1. Hf3IrSi4 [Pm]: LDA volume 15.5 Å³ per atom
2. LaSi2TaO8 [I-4m2], at 5 GPa: r2SCAN volume 11.5 Å³ per atom
3. alpha-GeTe [R3m]: SevenNet-0 (machine-learned potential) volume 28.4 Å³ per atom; vs experiment: GeTe (Fm-3m): volume = 27.16 Å³/atom (diffraction)
4. SiGe [Pmna], -3% (001) biaxial strain: GFN1-xTB (tight binding) volume 22.3 Å³ per atom
5. MgZnGe2O6 [R3], +0.8% uniaxial strain along [0001]: PBEsol volume 9.9 Å³ per atom
6. rutile CoF2, -3.6% (001) biaxial strain: PET-OMat-S (machine-learned potential) volume 11.6 Å³ per atom; vs experiment: unstrained CoF2 (P42/mnm): volume = 11.68 Å³/atom (293 K, diffraction)
7. MgCu3O4 [Amm2]: r2SCAN volume 12.0 Å³ per atom
8. SnSi2O6 [C222]: PET-OMAD-S (machine-learned potential) volume 16.2 Å³ per atom
9. TiVCSi [R3m], at 6 GPa: PET-MAD-S 1.6 (machine-learned potential) volume 11.7 Å³ per atom
10. NaMgVO4 [Cmcm], under uniaxial strain of +2% in the [001] direction: PBEsol volume 12.0 Å³ per atom
11. InCrBr3 [P21/c]: PBEsol volume 27.3 Å³ per atom
12. Zr2Br5Cl3 [P1], -1.2% (010) biaxial strain: PET-OMat-S+D3(BJ) (machine-learned potential) volume 30.3 Å³ per atom
13. Rh3Pb2Se2 [R-3m]: PBEsol volume 19.4 Å³ per atom
14. NaLiNb2Se6 [R3]: PBEsol volume 23.1 Å³ per atom
15. MnTe [P63/mmc], -1% uniaxial strain along [11-20]: MACE-MPA-0 (machine-learned potential) (remark: not the ground state) volume 23.9 Å³ per atom; vs experiment: unstrained MnTe (Fm-3m): volume = 26.73 Å³/atom (diffraction)
16. Ag4SeTe [Pc], at 0.5 GPa: PBEsol volume 20.5 Å³ per atom
17. rhombohedral CuScO2: r2SCAN volume 12.7 Å³ per atom; vs experiment: volume = 12.75 Å³/atom (diffraction)
18. ZnCdGaSc3O8 [R3m]: r2SCAN volume 12.1 Å³ per atom
19. Sc3AlN4 [C2/m]: r2SCAN volume 10.7 Å³ per atom
20. Si7C [Amm2], -3.6% (001) biaxial strain: PET-OMat-S (machine-learned potential) volume 16.9 Å³ per atom
21. CoNiSe2 [P-3m1], +2% (0001) biaxial strain: PBEsol volume 14.7 Å³ per atom
22. Fe3Ni2 [C2/m]: r2SCAN volume 11.3 Å³ per atom
23. HfWO5 [Pm], at 5 GPa: PBEsol volume 12.4 Å³ per atom
24. HfTi2SiO8 [Pmmm], at 7.5 GPa: SevenNet-0 (machine-learned potential) volume 10.3 Å³ per atom
25. SnMoS3Se [P3m1]: vdW-DF volume 23.7 Å³ per atom
26. TaNb3As2P2 [Cm]: PBEsol volume 16.3 Å³ per atom
27. Ga7N2P5 [R3m], +0.5% (0001) biaxial strain: GFN1-xTB (tight binding) volume 20.1 Å³ per atom
28. SnZnTe2 [R3m]: optB86b-vdW volume 32.9 Å³ per atom
29. GeSi3 [C2/m], at 2 GPa: r2SCAN volume 20.3 Å³ per atom
30. W4S5Se3 [Cm], Cm ordered phase, 55% dissimilar pairs: PET-OMat-S+D3(BJ) (machine-learned potential) volume 18.6 Å³ per atom
31. wurtzite InSb: MACE-MPA-0+D3(BJ) (machine-learned potential) volume 34.7 Å³ per atom; vs experiment: InSb (F-43m): volume = 33.85 Å³/atom (diffraction)
32. In4BrClI2 [Cm], at 1 GPa: PBEsol volume 30.7 Å³ per atom